| crystal | symmetry | system | experimental value | method | remark | result |
|---|---|---|---|---|---|---|
| fluorite-type cobalt disilicide | No. 225 | at a pressure of 12 GPa | - | PW91 | - | density of states N(E) averaged over approximately E_F ± 0.2 eV 0.326 states/eV per atom; average band velocity magnitude at E_F 7.750 10⁵ m/s |
| C14 TiZn2 | P63/mmc | - | volume = 15.19 Å³/atom (diffraction) | MACE-MPA-0 (machine-learned potential) | - | mean atomic volume 15.1 Å³ per atom |
| Al2MgS2Se2 | No. 166 | (0001) plane strained biaxially by -0.8% | - | SCAN | - | hole effective mass (harmonic mean over directions) 0.998 m_e |
| AgCu2Sn | P4/mmm | - | - | GGA-PBE | without LO-TO splitting | ω_max(Γ) 165 1/cm |
| TaHfSi8C10 | No. 8 | - | - | LAK | - | density of states N(E) averaged over approximately E_F ± 0.4 eV 0.125 states/eV per atom |
| PdSeO4 | C2/c | - | - | revPBE | - | calculated smallest valence-to-conduction band gap at the same k-point 1.177 eV |
| W2GaCuO8 | No. 3 | - | - | CHGNet 0.3.0 (machine-learned potential) | without LO-TO splitting | ω_max(Γ) 756 1/cm |
| Ba2TiTaO6 | P4/mmm | - | - | GGA-PBE | - | formation energy from the elements -3.05 eV/atom |
| WCo7 | Pmm2 | +0.5% biaxial strain in the (100) plane | - | GGA-PBE | - | maximum distance from Co to its first-shell neighbors 2.657 Å; strain perpendicular to the (100) plane -0.406 % |
| ordered ZrS0.5SeTe0.5 | No. 156 | ε_[1-100] = -1%, uniaxial | - | GGA-PBEsol | - | density of states N(E) averaged over approximately E_F ± 0.4 eV 0.482 states/eV per atom |
| AlGa2As2Sb | No. 44 | ε_[100] = -1.5%, uniaxial | - | PET-OMAD-S (machine-learned potential) | without LO-TO splitting | ω_max(Γ) 354 1/cm |
| Al2YLuO6 | No. 44 | - | - | r²SCAN | - | calculated E_g 5.13 eV |
| ordered Ba0.5Sr0.5Hf0.5Ti0.5O3 | No. 47 | (100) plane strained biaxially by -1% | - | GGA-PBEsol | - | maximum distance from Ba to its first-shell neighbors 2.867 Å; strain perpendicular to the (100) plane 0.552 % |
| Al2YLaO6 | No. 121 | - | - | GGA-PBEsol | - | mean atomic volume 10.4 Å³ per atom |
| SnHfPb2O6 | No. 87 | (100) plane strained biaxially by +1.6% | - | SevenNet-l3i5 (machine-learned potential) | - | strain energy 5.845 meV/atom; average in-plane stress (σ_xx + σ_yy)/2 (tensile > 0) 4.072 GPa |
| MnP-type PtGe | Pnma | +2.25% biaxial strain in the (001) plane, other dimensions held | - | PET-OMat-S (machine-learned potential) | - | strain energy 16.21 meV/atom; average in-plane stress (σ_xx + σ_yy)/2 (tensile > 0) 6.421 GPa |
| ordered In0.25Ga0.75As | No. 156 | - | - | GFN1-xTB (tight binding) | - | elastic stiffness c44 19.48 GPa; ν (Hill average) 0.315; Vickers hardness H_V from an empirical formula 3.817 GPa; longitudinal wave velocity of the polycrystalline aggregate 4.191 km s⁻¹; transverse acoustic velocity v_T in polycrystalline form 2.179 km s⁻¹; elastic Debye temperature θ_D 250.6 K |
| CdMnS2 | Cm | - | - | GGA-PBEsol | - | minimum distance from Cd to any other atom 2.520 Å |
| Mn3VN | No. 221 | - | - | SevenNet-l3i5 (machine-learned potential) | - | mean atomic volume 10.2 Å³ per atom |
| Li2CdSiO4 | C2221 | +1.5% uniaxial strain along [001] | - | GGA-PBE | - | average electron effective mass 0.48 m_e |
| ordered Sn0.25Si0.25Ge0.5O2 | No. 10 | sheared by +2.25% between the [001] and [010] axes | - | HSE06@PBE | - | calculated E_g 3.20 eV |
| ordered Ga0.5Al0.5N | No. 156 | - | - | GGA-PBE | - | calculated smallest valence-to-conduction band gap at the same k-point 2.719 eV |
| VWTa4C6 | No. 156 | - | - | PET-OMAD-S (machine-learned potential) | - | Voigt–Reuss–Hill shear modulus 159.9 GPa; E_Hill 409.6 GPa; elastic stiffness c11 514.8 GPa; elastic stiffness c12 187.0 GPa; elastic stiffness c13 234.8 GPa; elastic stiffness c33 456.5 GPa |
| ordered PbGe0.5Si2.5 | No. 8 | - | - | LAK | doubtful | density of states N(E) averaged over approximately E_F ± 0.2 eV 0.038 states/eV per atom |
| Ga2NbTi | No. 47 | - | - | LDA | - | maximum distance from Ga to its first-shell neighbors 2.833 Å |
| Mn2Sc2N3Cl3 | No. 187 | - | - | LDA | - | magnetic moment 0.68 μ_B/atom |
| KLaHf2S6 | P4/mmm | - | - | r²SCAN | - | mean atomic volume 24.2 Å³ per atom |
| germanium diselenide | - | 2D form, biaxial strain ε_∥ = +3.2% | - | PBE+D3 | - | lowest optical phonon frequency at Γ (imaginary shown as negative) 89.50 1/cm |
| ordered Si0.5Ge0.5 | No. 166 | (0001) plane strained biaxially by +2% | - | GGA-PBE | - | lowest optical phonon frequency at Γ (imaginary shown as negative) 84.74 1/cm |
| low cristobalite (silica) | - | +2% [110] uniaxial strain, lateral dimensions fixed | unstrained SiO2 (hexagonal, P3121): band gap = 8.9 eV (direct) | PBE0@PBE | - | calculated E_g 7.98 eV |
| TlKTeCl6 | No. 131 | at a pressure of 3 GPa | - | PET-OMat-S (machine-learned potential) | - | mean atomic volume 26.6 Å³ per atom |
| AlGaInN3 | No. 36 | (010) plane strained biaxially by +1% | - | GGA-PBEsol | - | lattice parameter a 3.290 Å; b 16.95 Å; c 5.361 Å; calculated density 5.635 g/cm^3; mean NN distance 1.943 Å; d_min(In–first shell) 2.119 Å |